DFT results

formula, symmetry, system, functional, remark, volume [Å³ per atom], measured
Ga3PAsSb, Imm2, -, BLYP, -, 26, -
ClI₂K₃, "P3̄m1, no. 164", +2.4% biaxial strain in the (11-20) plane, GGA-PBEsol, -, 40, -
aluminium nitride, "P6₃/mmc, no. 194", started as NiAs type, GGA-PBEsol, -, 9, AlN (P63mc): volume 10.43 Å³/atom (diffraction)
Co₂Ir, "I4/mcm, no. 140", -, r²SCAN, doubtful, 14, -
Cs2TiBr3I3, R3m, -, r²SCAN, -, 40, -
copper antimony disulphide, "Pnma, no. 62", -, PET-OMAD-S+D3(BJ) (machine-learned potential), -, 19, volume 20.69 Å³/atom (diffraction)
FeNi₃, "C2/m, no. 12", -, GGA-PBE, -, 11, FeNi3 (Pm-3m): volume 11.14 Å³/atom (diffraction)
In₆N₅P, "P3m1, no. 156", -0.8% biaxial strain in the (0001) plane, GGA-PBEsol, -, 17, -
LaLuO₆Y₂, "Pm, no. 6", -, GGA-PBE, -, 14, -
delta-molybdenum mononitride, "P6₃mc, no. 186", -1.2% biaxial strain in the (0001) plane, PET-MAD-S 1.6 (machine-learned potential), -, 10, unstrained MoN (P63mc): volume 10.01 Å³/atom (diffraction)
LaLuS₃, "C2/m, no. 12", -, MACE-MPA-0 (machine-learned potential), -, 25, -
AsTe, "Fm3̄m, no. 225", -, LDA, -, 25, -
MoW₂, "Cmme, no. 67", +1.2% biaxial strain in the (001) plane, LDA, -, 16, -
diantimony tritelluride, "R3̄m, no. 166", -, PBE+D3(BJ), -, 31, volume 31.24 Å³/atom (diffraction)
w-boron nitride, "P6₃mc, no. 186", -0.8% biaxial strain in the (10-10) plane, r²SCAN+D3(BJ)-ATM, -, 6, unstrained BN (F-43m): volume 5.91 Å³/atom (diffraction)
RuCoSi4, R-3m, -, MACE-MPA-0 (machine-learned potential), -, 14, -
Ga2Al2SbPAs2, Aem2, -3% biaxial strain in the (010) plane, MACE-MPA-0 (machine-learned potential), -, 23, -
HfZrN2, P-6m2, +3.6% uniaxial strain along [0001], PET-MAD-S 1.6 (machine-learned potential), -, 12, -
face-centered cubic elemental ruthenium, -, -, r²SCAN, -, 14, Ru (P63/mmc): volume 13.57 Å³/atom (diffraction)
TaTi, "Cmmm, no. 65", +3% uniaxial strain along [100], MACE-MPA-0 (machine-learned potential), -, 18, -
CoOPtSe, "R3m, no. 160", +0.75% uniaxial strain along [1-100], optB88-vdW, -, 14, -
Mg₃O₄Zn, "Pm3̄m, no. 221", -, PET-OMAD-S (machine-learned potential), -, 9, -
O₅SbTa, "I4mm, no. 107", at 4.5 GPa, GGA-PBE, -, 18, -
BiCa₂O₆Ta, "I4/m, no. 87", at 2.5 GPa, LDA, -, 13, -
Br₆SbTl₃, "Fm3̄m, no. 225", at 6 GPa, GGA-PBE, -, 33, -
InAlSb2, Cm, -1% biaxial strain in the (100) plane, GGA-PBE, -, 26, -
GaHf₂LiO₆, "Pmm2, no. 25", -, PW91, -, 14, -
hexagonal cadmium(II) telluride, -, -, LDA, -, 34, CdTe (F-43m): volume 34.01 Å³/atom (diffraction)
rutile titanium(IV) oxide, -, at 2.5 GPa, GFN1-xTB (tight binding), -, 9, TiO2 (P42/mnm) at ambient pressure: volume 10.41 Å³/atom (diffraction)
TiFe3O6, R3, -, SevenNet-0 (machine-learned potential), -, 11, -
Cu₄Se₃Tl, "P4/mmm, no. 123", -, GGA-PBEsol, -, 19, -
Bi₂SbScTe₆, "R3m, no. 160", -, PBE+D3(BJ), -, 32, -